* Mg8Al16Ge8PN31 [#8]: r²SCANh atomic volume 11 Å³ per atom
* Zr3SnO8 [#215]: r²SCAN, harmonic lowest zone-centre optical mode frequency calculated with r2SCAN (negative if imaginary) 117 cm-1, highest Γ-point phonon frequency without LO-TO splitting (r2SCAN) 726 cm-1, lowest r2SCAN vibrational frequency among modes that double the unit cell (negative for an imaginary mode) 61 cm-1, frequency of the most unstable phonon mode from r2SCAN (negative, or 0 if all modes are stable) 0 cm-1, maximum phonon frequency (r2SCAN) 739 cm-1, avg. phonon freq. (DFT, r2SCAN) 371 cm-1
* U2ScNi9 [R3m], no spin: r2SCAN meta-GGA theoretical density 10.99 g cm⁻³, cohesive energy E_c 4.98 eV per atom, DOS at E_F 1.122 per eV per atom
* Ti3NbC4 [#65]: r²SCAN+rVV10 theoretical density 5.69 g cm⁻³, E_hull (compound itself excluded from the hull) 1 meV per atom, cohesive energy E_c 7.50 eV per atom, DOS at E_F 0.22 per eV per atom
* Y2AlH2 [#63]: r2SCAN meta-GGA atomic volume 18 Å³ per atom
* La3AlSn3 [C2/m]: r²SCAN+rVV10 E_surf for the lowest-energy termination of the most easily formed face 0.80 J m-2
* Y4CS3 [#65]: r²SCAN+rVV10 net spin moment 0.0 Bohr magnetons per atom
* CaTi2O5 [#59]: HSE06 hybrid DFT formation energy E_f of the most favorable swap defect between two different elements 2.65 eV
* D024 HfPd3 [P63/mmc], (0001) surface: r2SCAN meta-GGA surface energy 1.8 J m-2
* NaCaBi2(111) surface [#123]: r2SCAN meta-GGA WF 3.5 eV
* Ti2RuIr [#225]: r²SCAN+rVV10 (remark: the magnetic order is undecided) net spin moment 0.0 Bohr magnetons per atom
* Pd4Au5 [#139]: r2SCAN meta-GGA atomic volume 16 Å³ per atom
* cubic SrTiO3: r2SCAN meta-GGA formation energy -3.4 eV per atom; vs experiment: formation enthalpy = -1653 kJ/mol (perovskite, galvanic cell measurements)
* CaCu2Ge2(104) surface [#139]: r2SCAN meta-GGA surface energy 1.0 J m-2
* Cs2Hg3Se4 [Ibam]: HSE06 hybrid DFT calculated E_g^dir 2.26 eV; vs experiment: band gap = 2.6 eV
* Hf12Sn3TaO32 [P1]: r²SCAN0 formation energy -3.4 eV per atom